{"compound": "AgAu7CuSn2", "space_group": "Cm", "system": "-0.75% uniaxial strain along [100]", "method": "PBEsol", "volume per atom [A^3/atom]": 18.2}
{"compound": "TiSe2", "space_group": "R-3m", "system": "+1.6% biaxial strain in the (0001) plane", "method": "rev-vdW-DF2", "volume per atom [A^3/atom]": 22.9, "measured": "unstrained TiSe2 (P-3m1): volume 21.60 Å³/atom (diffraction)"}
{"compound": "Ir5Ga3", "space_group": "Cmmm", "method": "MACE-MPA-0 (machine-learned potential)", "volume per atom [A^3/atom]": 14.4}
{"compound": "Rh3IrAl4", "space_group": "P4/mmm", "method": "LAK", "volume per atom [A^3/atom]": 13.6}
{"compound": "Ti5CoZn4", "space_group": "P4/mmm", "method": "HSE06", "volume per atom [A^3/atom]": 14.8}
{"compound": "Ce2PdRh5B2", "space_group": "I4/mmm", "method": "PBEsol", "volume per atom [A^3/atom]": 14.8}
{"compound": "InPbSb", "space_group": "P6_3mc", "method": "PBEsol", "volume per atom [A^3/atom]": 30.4}
{"compound": "CuBC4N4 (copper(I) tetracyanoborate)", "space_group": "P-43m", "system": "-1% biaxial strain in the (110) plane", "method": "PBEsol", "volume per atom [A^3/atom]": 15.4}
{"compound": "Sc3SbIn2F14", "space_group": "Imm2", "system": "at 15 GPa", "method": "r2SCAN", "volume per atom [A^3/atom]": 13.1}
{"compound": "SiGe7", "space_group": "P-4m2", "system": "at 3 GPa", "method": "r2SCAN", "volume per atom [A^3/atom]": 21.6}
{"compound": "Ti2CoRuSi2", "space_group": "R3m", "method": "HISS", "volume per atom [A^3/atom]": 15.1}
{"compound": "Sc2FeAl4Si2", "space_group": "I4/mmm", "method": "vdW-DF-cx", "volume per atom [A^3/atom]": 16.4}
{"compound": "IrCu5", "space_group": "R32", "system": "-0.75% biaxial strain in the (10-10) plane", "method": "r2SCAN", "volume per atom [A^3/atom]": 12.0}
{"compound": "Ca4SbSe2Cl", "space_group": "I4/mmm", "method": "r2SCAN", "volume per atom [A^3/atom]": 27.8}
{"compound": "cubic scandium nitride", "system": "-0.75% biaxial strain in the (110) plane", "method": "HSE06", "volume per atom [A^3/atom]": 11.2, "measured": "unstrained ScN (Fm-3m): volume 11.46 Å³/atom (diffraction)"}
{"compound": "Pd5Bi", "space_group": "Cmme", "system": "+0.75% uniaxial strain along [100]", "method": "PET-OMat-S (machine-learned potential)", "volume per atom [A^3/atom]": 16.9}
{"compound": "Li2TiF6", "space_group": "P42/mnm", "system": "at 6 GPa", "method": "PBEsol", "volume per atom [A^3/atom]": 9.7, "measured": "Li2TiF6 (P42/mnm) at ambient pressure: volume 10.64 Å³/atom (diffraction)"}
{"compound": "MnAl2TiO6", "space_group": "R3", "method": "SevenNet-l3i5 (machine-learned potential)", "remark": "not the ground state", "volume per atom [A^3/atom]": 9.8}
{"compound": "Al2PbZrO6", "space_group": "R3", "system": "R3 order with 100% unlike pairs", "method": "SevenNet-l3i5 (machine-learned potential)", "volume per atom [A^3/atom]": 11.2}
{"compound": "CaAu3Ga", "space_group": "I4mm", "method": "MACE-MPA-0 (machine-learned potential)", "volume per atom [A^3/atom]": 21.6, "measured": "CaAu3Ga (Pa-3): volume 18.77 Å³/atom (273 K, diffraction)"}
{"compound": "Sr2TiPtO6", "space_group": "I4/m", "method": "SevenNet-l3i5+D3(BJ) (machine-learned potential)", "volume per atom [A^3/atom]": 12.2}
{"compound": "Ba2In2O5", "space_group": "C2/m", "method": "r2SCAN", "volume per atom [A^3/atom]": 17.2, "measured": "Ba2In2O5 (Ima2): volume 16.97 Å³/atom (diffraction)"}
{"compound": "Ag2ZnAlTe4", "space_group": "C2", "method": "PBEsol", "volume per atom [A^3/atom]": 29.4}
{"compound": "LaBi (lanthanum bismuthide)", "space_group": "P4/mmm", "system": "at 6 GPa", "method": "r2SCAN", "volume per atom [A^3/atom]": 29.6}